With PET-OMAD-S (machine-learned potential), we obtain for Bi6 Ga5 In1 (P3m1) (-2% biaxial strain in the (0001) plane) a ΔE vs. the undeformed cell of 5.994 meV atom⁻¹ and a direction-averaged in-plane stress σip (positive for tension) of -1.526 GPa.
With SevenNet-l3i5+D3(BJ) (machine-learned potential), we obtain for BeZnGe2As4 (I-4) (-1% uniaxial strain along [110]) an atomic volume of 21.0 Å³/atom.
Calculations on ordered Mg0.8Cd0.2O (C2/m) with DFT (PBEsol) yield a min. optical phonon freq. at Γ (imag. as negative) of 131.7 cm⁻¹, an average high-frequency dielectric constant of 3.723, an orientation-averaged phonon thermal conductivity at 300 K of 7.996 W m⁻¹ K⁻¹, a mean phonon thermal conductivity κph at 300 K, excluding phonon-isotope scattering of 8.186 W m⁻¹ K⁻¹ and a long-wavelength refractive index n∞ averaged over polarisation directions of 1.929.
With DFT (PBEsol), we obtain for Ge1 O4 Ti1 (Cmmm) (remark: without LO-TO splitting) a highest phonon wavenumber at q = 0 (without LO–TO splitting) of 808 cm⁻¹.
Calculations on Al1 Ca1 Ga1 La1 (F-43m) with PET-OMat-S (machine-learned potential) yield a Voigt–Reuss–Hill shear modulus of 24.96 GPa, a Young's modulus E in the Hill approximation of 62.56 GPa, an elastic tensor component C11 of 57.85 GPa, an elastic tensor component C12 of 34.41 GPa, an elastic tensor component C44 of 41.18 GPa and an isotropic Poisson ratio (VRH) of 0.253.
Calculations on Ti2NAs (P63/mmc) with OFR2 yield a calculated bandgap energy of 0.00 eV.
Calculations on ordered Ge0.5Si2.5C (Pmm2) with DFT (PBEsol) yield an average DOS within approximately ±0.2 eV of the Fermi level of 0.123 states/eV per atom.
With hybrid DFT (HSE06), we obtain for SnO2 (Pbca) a calculated minimum direct band gap of 2.585 eV. As measured, SnO2 (P42/mnm) has a band gap of 3.6 eV (300 K, optical).
With r²SCAN+D3(BJ), we obtain for Ca2 F2 Te1 (Fmmm) an average high-frequency dielectric constant of 4.584 and a long-wavelength refractive index n∞ averaged over polarisation directions of 2.141.
Calculations on ordered LiGa0.5Al0.5Se2 (I-42m) with DFT (r2SCAN) yield a calculated density of 3.857 g cm⁻³, a mean nearest-neighbour distance of 2.437 Å, a cell length a of 5.512 Å, a lattice parameter c of 12.09 Å and a ⟨dNN⟩ (Li site, 4-fold coordination) of 2.515 Å.
Calculations on Au1 Ga1 La1 Ni1 (R3m) with DFT (PBEsol) yield an atomic volume of 19.8 Å³/atom.
Calculations on ordered Zn0.5Hg0.5GeO3 (R3) with DFT (PBEsol) yield a directionally averaged hole effective mass (harmonic mean) of 1.547 m0, a Voigt–Reuss–Hill shear modulus of 96.63 GPa, a Young's modulus E in the Hill approximation of 248.0 GPa, an elastic tensor component C11 of 363.9 GPa and an elastic tensor component C12 of 148.8 GPa.
With DFT (r2SCAN), we obtain for Ge2 Pb1 Si2 Sn3 (C2) an enthalpy of formation of 0.14 eV atom⁻¹.
With RS-DDH, we obtain for dibarium silicate (Ba2SiO4) (I4/mmm) a calculated minimum direct band gap of 5.313 eV.
Calculations on zirconium monosilicide (ZrSi) (P21/m) with r²SCAN+D3(BJ)+SOC yield an atomic volume of 17.4 Å³/atom. Experiment gives ZrSi (Cmcm) a volume of 17.49 Å³/atom (diffraction).
Calculations on Hf2 N3 Ru1 (I4/mmm) with DFT (PBEsol) yield a calculated bandgap energy of 0.00 eV.
Calculations on In3Al2NSb4 (Imm2) with DFT (r2SCAN) yield a calculated density of 5.403 g cm⁻³, a mean nearest-neighbour distance of 2.445 Å, a cell length a of 4.332 Å, a lattice parameter b of 21.66 Å, a lattice parameter c of 5.892 Å and a ⟨dNN⟩ (Sb site, 4-fold coordination) of 2.769 Å.
Calculations on As3 Ga1 In6 P4 (R3m) with AK13 yield a calculated minimum direct band gap of 0.906 eV.
With hybrid DFT (HSE06), we obtain for Ag1 Cu1 F6 (P312) a cell length a of 4.886 Å, a lattice parameter c of 4.631 Å and a calculated density of 4.950 g cm⁻³.
Calculations on CoNi2Ga (P4/mmm) (-3% uniaxial strain along [001]) with WC yield a net magnetic moment μ of 0.48 Bohr magnetons per atom.
Calculations on Au2 Ga1 (P63/mmc) with AM05 yield an atomic volume of 18.7 Å³/atom. In the lab, Au2 Ga1 (Cmc21) shows a volume of 16.81 Å³/atom (diffraction).
Calculations on In2 Ni1 Pd1 Ti2 Zn2 (P-4m2) with PBEsol+SOC yield an average DOS within approximately ±0.2 eV of the Fermi level of 0.536 states/eV per atom.
With DFT (r2SCAN), we obtain for Al3 Ti2 W1 (P2/m) a cell length a of 4.038 Å, a lattice parameter b of 4.186 Å, a lattice parameter c of 5.902 Å, a calculated density of 6.386 g cm⁻³, a mean nearest-neighbour distance of 2.707 Å and a mean bond length at the W site for 12-fold coordination of 2.793 Å.
With PET-OMAD-S (machine-learned potential), we obtain for Mo3 N4 Zr3 (R32) an elastic tensor component C44 of 117.5 GPa, an isotropic Poisson ratio (VRH) of 0.299, a longitudinal acoustic velocity (polycrystalline average) of 6.850 km s⁻¹, an aggregate shear-wave velocity VS of 3.670 km s⁻¹ and a Debye temperature from elastic constants of 526.9 K.